Q: What does r²SCAN give for NaV6O15F (Amm2)?
A: The calculated band gap on the k-point mesh, which may exceed the true gap (0 if below 0.1 eV) is 0.43 eV.

Task: estimate the GLLB-SC result for SnC (P63mc) (+2% biaxial strain in the (0001) plane).
Answer: directionally averaged hole effective mass (harmonic mean) 0.200 m0

Task: estimate the PBEsol result for CdLaLiP₂ (Pmmm, #47) (under 5 GPa).
Answer: length of lattice vector a 3.896 Å, unit-cell edge length b 4.019 Å, c-axis lattice parameter 5.751 Å, density 5.904 g/cm³ and avg. NN distance rNN 2.576 Å

Q: What does TASK give for Hg₃MgSe₄ (Pm, #6)?
A: The calculated band gap is 0.81 eV.

Task: estimate the PBE result for BiCd₂ (P6₃/mmc, #194) (fixed In₂Bi cell).
Answer: calculated band gap 0.00 eV

When O2Si (phase not stated) at ambient pressure is measured, the band gap is 8.6 eV.
Task: estimate the HSE06@PBE result for β-cristobalite O₂Si (I4̄2d, #122) (under 7.5 GPa).
Answer: calculated band gap 8.23 eV

Task: estimate the PET-OMat-S (machine-learned potential) result for WReO6 (P4/mmm) (at 3 GPa).
Answer: V/N 13.9 Å³/atom

Task: estimate the PBE result for ScBiO2Se (I4mm).
Answer: length of lattice vector a 3.775 Å, c-axis lattice parameter 11.99 Å, density 7.096 g/cm³ and avg. NN distance rNN 2.380 Å

Q: What does PBEsol give for MnSe₂Zn (P3m1, #156)?
A: The V/N is 23.5 Å³/atom.

Task: estimate the PBEsol result for Co₃FeNi₃Pd (P4̄m2, #115).
Answer: DOS near EF (about ±0.2 eV) 1.120 states/eV per atom, DOS spin polarization near EF -69.48 % and largest local spin magnetic moment μ_spin 2.580 Bohr magnetons

Task: estimate the PBE+D3(BJ) result for Se₄VW (P6̄m2, #187).
Answer: DOS near EF (about ±0.2 eV) 0.244 states/eV per atom, DOS spin polarization near EF -31.02 % and largest local spin magnetic moment μ_spin 0.822 Bohr magnetons

Q: What does PET-OMat-S (machine-learned potential) give for EuTe (Fm3̄m, #225) (uniaxial [111] strain of +2%)?
A: The E_strain is 1.656 meV atom⁻¹ and the longitudinal stress in uniaxial tension (+) or compression (−) is 0.778 GPa.

Task: estimate the PBE+U result for EuGa₂In (I4₁/amd, #141).
Answer: net magnetization 1.80 μ_B/atom

Q: What does HSE06 give for NiNbO4 (P2/c) (on the lattice of FeNbO4)?
A: The largest local spin magnetic moment μ_spin is 0.989 Bohr magnetons.

Task: estimate the PBEsol result for Pt2Mo-type MoNi₂ (Immm, #71).
Answer: V/N 11.9 Å³/atom

Q: What does LDA give for As₃GaIn₂ (Imm2, #44)?
A: The V/N is 25.6 Å³/atom.

Task: estimate the HSE06@PBE result for CdCl₃Rb (P6₃mc, #186) (fixed RbCdBr₃ cell) (remark: doubtful: the cells may differ in a second way, such as a distortion that only some of them made, so their differences needn't come from the stated change).
Answer: calculated minimum direct band gap 4.917 eV

Task: estimate the PBEsol result for AlCuSn (Fmmm, #69).
Answer: formation enthalpy 0.00 eV/atom

Q: What does vdW-DF-cx give for ReSe₄Ti (P6̄m2, #187)?
A: The DOS near EF (about ±0.2 eV) is 0.742 states/eV per atom and the largest local spin magnetic moment μ_spin is 0.002 Bohr magnetons.

Q: What does r²SCANh give for N₂OSr₄ (I4/mmm, #139)?
A: The calculated band gap is 0.81 eV.

Q: What does GFN1-xTB (tight binding) give for MoS₈WZr₂ (Pm, #6) (+3% equibiaxial strain in (001)) (remark: doubtful: it relaxed to a cell whose proportions differ from the given one's by over 8%)?
A: The DOS near EF (about ±0.4 eV) is 0.577 states/eV per atom, the E_strain is 18.18 meV atom⁻¹ and the average in-plane stress (tensile positive) is 4.816 GPa.

Task: estimate the PBE result for Ni₃Pd (Fm3̄m, #225) (remark: without LO-TO splitting).
Answer: ω_max(Γ) 225 cm⁻¹

Task: estimate the r²SCAN result for PbSeTeZn (R3m, #160) (remark: doubtful: it includes the strain energy of another functional's geometry).
Answer: formation enthalpy -0.45 eV/atom

Q: What does PBE0 give for PbS₄Sc₂ (Pnma, #62) (+2.4% equibiaxial strain in (001))?
A: The calculated band gap is 3.21 eV.

Task: estimate the PBE result for GeInLa (P6̄m2, #187).
Answer: density 6.814 g/cm³, avg. NN distance rNN 2.921 Å, length of lattice vector a 4.622 Å, c-axis lattice parameter 4.298 Å and average distance from the In site to its 3 nearest neighbors 2.669 Å

As measured, BiFeO3 (perovskite) has a saturation moment per atom of 0.01 μB (in a saturating field, 5 K, weak ferromagnetism of canted antiferromagnet, epitaxial film, SQUID magnetometry).
Q: What does r²SCAN give for BiFeO₃ (R3m, #160) (under 12 GPa)?
A: The net magnetization is 0.72 μ_B/atom.

Q: What does SevenNet-0+D3(BJ) (machine-learned potential) give for AlGaIn₂O₆ (R3, #146)?
A: The lowest optical phonon frequency at Γ (imaginary shown as negative) is 132.2 cm⁻¹.

When ErSb (Fm-3m) is measured, the ordered moment is 7 μB (powder, for Er, neutron diffraction).
Q: What does PBEsol give for rock-salt ErSb (Fm-3m)?
A: The DOS near EF (about ±0.2 eV) is 3.950 states/eV per atom, the average Fermi velocity is 0.763 10⁵ m/s, the DOS spin polarization near EF is -89.05 % and the largest local spin magnetic moment μ_spin is 2.567 Bohr magnetons.

In experiments on LiMnO2 (Pmmn), the ordered moment is 3.69 μB (for Mn, at 11 K, by neutron diffraction, on a powder).
Task: estimate the r²SCAN result for LiMnO₂ (P1̄, #2).
Answer: largest local spin magnetic moment μ_spin 3.606 Bohr magnetons

Q: What does MACE-MPA-0 (machine-learned potential) give for CoNi₂Sn (F4̄3m, #216) (remark: not the ground state)?
A: The formation enthalpy is -0.03 eV/atom.

Q: What does PBEsol give for AlBiNb₆ (Pm3̄, #200)?
A: The density is 9.203 g/cm³, the avg. NN distance rNN is 2.618 Å, the length of lattice vector a is 5.231 Å and the average distance from the Bi site to its 12 nearest neighbors is 2.947 Å.

Task: estimate the PBE result for Al₃As₃Mn₆Zr (P6̄m2, #187).
Answer: DOS near EF (about ±0.4 eV) 0.651 states/eV per atom, DOS spin polarization near EF 15.48 % and largest local spin magnetic moment μ_spin 1.937 Bohr magnetons